Simulation summary

With PBEsol, we obtain for Ag1 Co6 (space group P-3m1, trigonal) an average volume per atom of 11.3 A^3/atom.

Calculations on Al2 Ni1 (space group I4/mmm, tetragonal) (+2.25% [001]/[100] shear strain) with PW91 yield a lowest zone-center optical phonon frequency (negative if imaginary) of 202.0 1/cm.

In the lab, unstrained LaAlO3 (perovskite, R-3c) shows a band gap of 5.6 eV. Calculations on cubic LaAlO3 (space group Pm-3m) (+2% uniaxial strain along [110]) with HSE06@PBE yield a calculated minimum direct band gap of 5.088 eV.

With r2SCAN, we obtain for AuPb2Sn2 (space group Ccc2) a ΔEf of -0.01 eV atom⁻¹.

Calculations on Ag5 F6 Li1 (space group P-3m1, trigonal) (cell parameters taken from Na5LiF6) with PW91 yield a calculated band gap Eg of 0.00 eV.

Calculations on Pb1 Se5 Sn4 (space group I4/mmm, tetragonal) (+1.5% uniaxial strain parallel to [100]) with PBEsol yield a c lattice constant of 29.89 angstrom, a density ρ of 6.670 g cm⁻³, a longest Se–X distance (X = first-shell neighbor) of 3.047 angstrom and an avg. transverse strain εT of -0.540 %.

With TPSS, we obtain for Mo1 W1 (space group R-3m, rhombohedral) (at 6 gigapascals) a DOS near EF (about ±0.2 eV) of 0.745 states/eV per atom and a ⟨vF⟩ of 6.959 10⁵ m/s.

Measurements on unstrained Al1 Co1 (CsCl type, Pm-3m) find a bulk modulus of 162 GPa. Calculations on Al1 Co1 (space group Pm-3m, cubic) (cell parameters taken from RuAl) with LDA yield a bulk modulus of 93 GPa.

With GW (G0W0@PBE), we obtain for SnGe2Se3 (space group Cm) (remark: doubtful: the step to a band edge, which was taken from another method's bands, may not hold here) a calculated minimum direct band gap of 0.168 eV.

Calculations on Nd2 Ni1 O4 (space group I4/mmm, tetragonal) with PBE+U (remark: not the ground state) yield a net spin moment of 0.97 μ_B/atom.

With rev-vdW-DF2, we obtain for Se1 Te3 Zr2 (space group P3m1, trigonal) a density ρ of 6.100 g cm⁻³, a mean nearest-neighbour distance of 2.850 angstrom, a lattice parameter along the a axis of 3.847 angstrom, a c lattice constant of 13.68 angstrom and an average distance from the Zr site to its 6 nearest neighbors of 2.871 angstrom.

Calculations on C5 Hf2 Mo2 Nb1 (space group I4/mmm, tetragonal) with PBE yield a ΔEf of -0.47 eV atom⁻¹.

Calculations on Ge4 Hf4 Ni1 Pt3 (space group R3m, rhombohedral) with LDA (remark: doubtful: it includes the strain energy of another functional's geometry) yield a ΔEf of -0.93 eV atom⁻¹.

Calculations on Fe1 Lu1 O6 Sr3 (space group R-3c, rhombohedral) with PBE+U yield an average volume per atom of 14.5 A^3/atom.

With optB86b-vdW, we obtain for Ge1 Ni2 Pd2 Si3 (space group Pm, monoclinic) (+3% biaxial strain parallel to (001)) a DOS near EF (about ±0.2 eV) of 0.263 states/eV per atom.

Calculations on Co2 Fe3 O5 (space group R-3m, rhombohedral) (-1.5% uniaxial strain parallel to [0001]) with PBEsol yield a largest on-site spin moment of 3.479 μ_B.

Calculations on B2 N1 Sb1 (space group Amm2, orthorhombic) with r2SCAN (remark: doubtful: it includes the strain energy of another functional's geometry) yield a ΔEf of 0.58 eV atom⁻¹.

When unstrained Ni1 O1 (NaCl type, rhombohedrally distorted, R-3m) is measured, a = 4.18 Å. When unstrained Ni1 O1 (trigonal, R-3m) is measured, the density is 6.79 g/cm³ (296 K, X-ray density). With PBEsol, we obtain for Ni1 O1 (space group R-3m, rhombohedral) (-1% uniaxial strain parallel to [11-20]) a lattice parameter along the a axis of 2.922 angstrom, a c lattice constant of 7.123 angstrom, a density ρ of 7.111 g cm⁻³, a mean nearest-neighbour distance of 2.056 angstrom, a distance from nickel to the closest atom in its first coordination shell of 2.056 angstrom and a longest Ni–X distance (X = first-shell neighbor) of 2.063 angstrom.

Experimentally, Cs2 Ge1 I6 Sn1 (alloy, R3m) has a band gap of 1.5 eV (film, optical absorption). With PBE, we obtain for Cs2 Ge1 I6 Sn1 (space group P4/m, tetragonal) a calculated band gap Eg of 0.50 eV.

With MACE-MPA-0 (machine-learned potential), we obtain for SrPbHf2S6 (space group Amm2) (remark: without LO-TO splitting) a top zone-centre optical mode of 383 1/cm.

With r2SCAN, we obtain for VTa (space group P-3m1) an average volume per atom of 16.2 A^3/atom.

With SCAN, we obtain for Ba1 Hf1 O6 Sr1 Ti1 (space group F-43m, cubic) an average volume per atom of 13.1 A^3/atom.

With LDA, we obtain for a sheet of BiCl3 (+1.6% uniaxial strain in its plane, at right angles to a shortest lattice vector) an EA of 4.53 eV.

With PBE, we obtain for Al3 As5 In2 (space group R3m, rhombohedral) (+1% biaxial strain parallel to (0001)) a harmonic average of the effective mass of holes over crystal directions of 0.161 m_0.

Experiment gives In (I4/mmm) a volume of 26.02 Å³/atom (diffraction). With r2SCAN, we obtain for In (space group Im-3m, cubic) an average volume per atom of 26.6 A^3/atom.

Calculations on N1 Sc3 Se3 (space group P-62m, hexagonal) (+1.5% uniaxial strain parallel to [11-20]) with PBEsol yield a lattice parameter along the a axis of 6.638 angstrom, a c lattice constant of 3.549 angstrom, a density ρ of 4.682 g cm⁻³, a mean nearest-neighbour distance of 2.315 angstrom, a distance from nitrogen to the closest atom in its first coordination shell of 1.917 angstrom and a longest N–X distance (X = first-shell neighbor) of 1.923 angstrom.

With PBE+D3(BJ), we obtain for S1 Se3 W2 (space group P-6m2, hexagonal) (-3% axial strain along [11-20] at fixed cross-section) a mean nearest-neighbour distance of 2.479 angstrom, a distance from sulfur to the closest atom in its first coordination shell of 2.403 angstrom and a longest S–X distance (X = first-shell neighbor) of 2.422 angstrom.

With PBE+D3(BJ), we obtain for K1 La1 O6 Sn2 (space group P4/mmm, tetragonal) (remark: doubtful) a harmonic average of the effective mass of holes over crystal directions of 1.867 m_0.

With PBEsol, we obtain for Ge1 O4 Ti1 (space group F-43m, cubic) a density ρ of 2.224 g cm⁻³, a lattice parameter along the a axis of 8.198 angstrom and an average distance from the Ti site to its 4 nearest neighbors of 1.796 angstrom.

With WC, we obtain for Co2 Cu1 (space group I4/mcm, tetragonal) a DOS near EF (about ±0.2 eV) of 1.099 states/eV per atom, a spin polarisation in the vicinity of the Fermi level of -69.47 % and a largest on-site spin moment of 1.671 μ_B.

Calculations on a sheet of Ga2SeS with PBEsol (remark: without LO-TO splitting) yield a top zone-centre optical mode of 355 1/cm.

With r2SCAN, we obtain for Li2 O6 P1 Ta1 (space group R-3, rhombohedral) an electron effective mass m* of 1.31 m_0.